First-principles data

Task: estimate the DFT (LDA) result for orthorhombic BaPb3Se4 [Cmmm] (remark: doubtful: it includes the strain energy of another functional's geometry).
Answer: energy of formation -0.9 eV per atom

Task: estimate the PET-OMat-S (machine-learned potential) result for orthorhombic ordered MgS0.2Se0.8 [Immm].
Answer: energy of formation -1.3 eV per atom

Q: What does DFT (LDA) give for cubic LiTaOsSi [F-43m]?
A: The energy of formation is -0.5 eV per atom.

Q: What does DFT (LDA) give for tetragonal ordered Hf1.5Zr0.5Sn [P-4m2] (remark: doubtful: it includes the strain energy of another functional's geometry)?
A: The energy of formation is -0.4 eV per atom.

Q: What does r2SCAN-L give for CdMgZn2Te4 [I-4] (remark: doubtful: it includes the strain energy of another functional's geometry)?
A: The energy of formation is -0.6 eV per atom.

Q: What does DFT-r2SCAN give for tetragonal SrAcGaO4 [I4mm]?
A: The energy of formation is -3.0 eV per atom.

Task: estimate the optB88-vdW result for CsCl-type RhAl.
Answer: energy of formation -1.1 eV per atom
In the lab, it shows a formation enthalpy of -212.7 kJ/mol (powder, direct synthesis calorimetry).

Task: estimate the DFT-r2SCAN result for monoclinic AgGa2S3I [Cm].
Answer: energy of formation -0.7 eV per atom